formula & space group & system & method & remark & result & experiment \\
\hline
TiZr2V & F-43m & - & PBEsol & - & magnetization M 0.4 μB/atom & - \\
orthorhombic ScBa$_2$TaO$_6$ & Amm2, no. 38 & - & PET-MAD-S 1.6+D3(BJ) (machine-learned potential) & - & bulk modulus 129 GPa & - \\
Nb6PtAu & Pm-3 & - & r2SCAN & - & density ρ 11.27 g/cm³; average nearest-neighbour interatomic distance 2.640 angstrom; a 5.191 angstrom; average distance between Pt and its 12 nearest neighbours 2.892 angstrom; average distance between Au and its 12 nearest neighbours 2.912 angstrom & - \\
monoclinic Sr$_6$Te$_2$S$_3$Se & C2, no. 5 & - & PBEsol & without LO-TO splitting & highest phonon wavenumber at q = 0 (without LO–TO splitting) 225 cm⁻¹ & - \\
monoclinic RbCsAg$_3$AuAs$_2$ & Cm, no. 8 & - & r2SCAN & - & calculated minimum vertical band gap 0.864 eV & - \\
monoclinic Sr$_6$SeTe$_3$S$_2$ & C2, no. 5 & lattice parameters set to Ca$_6$SeTe$_3$S$_2$ values & HSE06 & - & calculated minimum vertical band gap 2.555 eV & - \\
orthorhombic Sc$_3$InN$_4$ & Cmmm, no. 65 & under biaxial strain of +4.5% in the (001) plane & PBEsol & - & elastic strain energy 59.76 meV per atom; mean biaxial stress (tension positive) 17.35 GPa & - \\
La4C4SO3 & Cm & - & r2SCAN & - & calculated bandgap energy 2.9 eV & - \\
Mg4NiRh & Cmmm & -3% biaxial strain in the (010) plane, other dimensions held & r2SCAN & - & lowest Γ-point phonon frequency excluding acoustic modes (imaginary reported as negative) 147.0 cm⁻¹ & - \\
TiAgAu & I4mm & - & RPA@PBEsol & doubtful: it includes the strain energy of another functional's geometry & E$_f$ -0.2 eV/atom & - \\
orthorhombic Ti$_2$TaNbC$_4$ & Pmm2, no. 25 & - & vdW-DF3-opt1 & - & DOS within ~0.2 eV of E$_F$ 0.304 states/eV per atom & - \\
B3 MgTe & - & under uniaxial strain of +1% in the [001] direction & PBEsol+D3(BJ)-ATM & - & elastic strain energy 0.185 meV per atom; σ (uniaxial, tension positive) 0.188 GPa & - \\
rhombohedral InGaO$_3$ & R3c, no. 161 & under biaxial strain of +0.75% in the (0001) plane & PET-MAD-S 1.6 (machine-learned potential) & - & elastic strain energy 1.590 meV per atom; mean biaxial stress (tension positive) 3.084 GPa & - \\
KNaCuAs & Ama2 & - & HSE06 & - & cell volume per atom 25 A^3/atom & - \\
cubic Ba$_2$SrSeO$_6$ & Fm$\bar{3}$m, no. 225 & lattice parameters set to Ba$_2$CaSeO$_6$ values & PBEsol & - & calculated minimum vertical band gap 3.223 eV & - \\
Ga2PSb & R3m & -1.2% uniaxial strain along [0001] & BEEF-vdW & - & calculated bandgap energy 0.0 eV & - \\
HfZrV2Si2 & I4mm & on the lattice of HfZrNb2Si2 & PBEsol & - & DOS within ~0.2 eV of E$_F$ 0.616 states/eV per atom & - \\
orthorhombic Zr$_2$RuSi$_2$ & Immm, no. 71 & under uniaxial strain of +1% in the [001] direction & r2SCAN & - & maximum distance from Si to its first-shell neighbors 2.409 angstrom; mean transverse strain ε$_{trans}$ -0.192 % & - \\
rhombohedral As$_2$S$_2$Se & R$\bar{3}$m, no. 166 & lattice parameters set to Sb$_2$S$_2$Se values & TASK & - & calculated bandgap energy 0.7 eV & unstrained As2S2Se (amorphous): optical gap 1.79 eV (298 K, photon energy where absorption coefficient is about 8 cm-1, optical transmission) \\
Pb2Si & P3m1 & - & r2SCAN & - & DOS within ~0.2 eV of E$_F$ 0.188 states/eV per atom & - \\
AlGa & P-6m2 & - & r2SCAN & - & cell volume per atom 17 A^3/atom & - \\
AlB2-type MnB2 & P6/mmm & - & PET-OMat-S (machine-learned potential) & - & cell volume per atom 8 A^3/atom & volume 7.92 Å³/atom (diffraction) \\
HfSn2S5Se & Cm & -1.5% uniaxial strain along [001] & evGW0@PBEsol & - & calculated minimum vertical band gap 1.737 eV & - \\
Zn3TeS2 & I212121 & +3% biaxial strain in the (001) plane & Stillinger-Weber (force field) & - & elastic strain energy 10.25 meV per atom; mean biaxial stress (tension positive) 2.159 GPa & - \\
tetragonal BaMoRuAs$_2$ & I$\bar{4}$m2, no. 119 & - & PBEsol & - & basal-plane ρλ 11.91 10⁻¹⁶ Ω m²; out-of-plane (c-axis) ρλ product 66.57 10⁻¹⁶ Ω m²; isotropic Poisson ratio (VRH) 0.376; speed of sound (longitudinal, polycrystalline) 3.896 km s⁻¹; transverse acoustic velocity v$_T$ in polycrystalline form 1.740 km s⁻¹; Debye characteristic temperature from elastic data 210.9 K & - \\
monoclinic Zn$_2$Cd$_4$Te$_5$Se & Cm, no. 8 & - & r2SCAN & - & cell volume per atom 32 A^3/atom & - \\
monoclinic Ag$_2$HgSiSTe$_3$ & Cm, no. 8 & - & r2SCAN & without LO-TO splitting & highest phonon wavenumber at q = 0 (without LO–TO splitting) 519 cm⁻¹ & - \\
hexagonal ZrAuCd$_4$ & P6/mmm, no. 191 & - & PBEsol & - & E$_f$ -0.1 eV/atom & - \\
tetragonal ScPt$_5$P & P4/mmm, no. 123 & - & PET-OMat-S (machine-learned potential) & without LO-TO splitting & highest phonon wavenumber at q = 0 (without LO–TO splitting) 331 cm⁻¹ & - \\
rhombohedral Au2 Cl6 Cs1 Rh1 & R$\bar{3}$ & - & MACE-MPA-0 (machine-learned potential) & doubtful: the cell is unstable against strain in DFT & c$_{11}$ 13.64 GPa; c$_{12}$ 25.04 GPa; c$_{13}$ 12.38 GPa; c$_{33}$ 25.90 GPa; c$_{44}$ 5.22 GPa & - \\
tetragonal Mg$_2$GeSiAs$_4$ & I$\bar{4}$, no. 82 & - & CAM-B3LYP & - & lowest Γ-point phonon frequency excluding acoustic modes (imaginary reported as negative) 95.64 cm⁻¹ & - \\
rhombohedral MgZn$_3$Se$_4$ & R3m, no. 160 & - & PET-OMat-S (machine-learned potential) & without LO-TO splitting & highest phonon wavenumber at q = 0 (without LO–TO splitting) 307 cm⁻¹ & - \\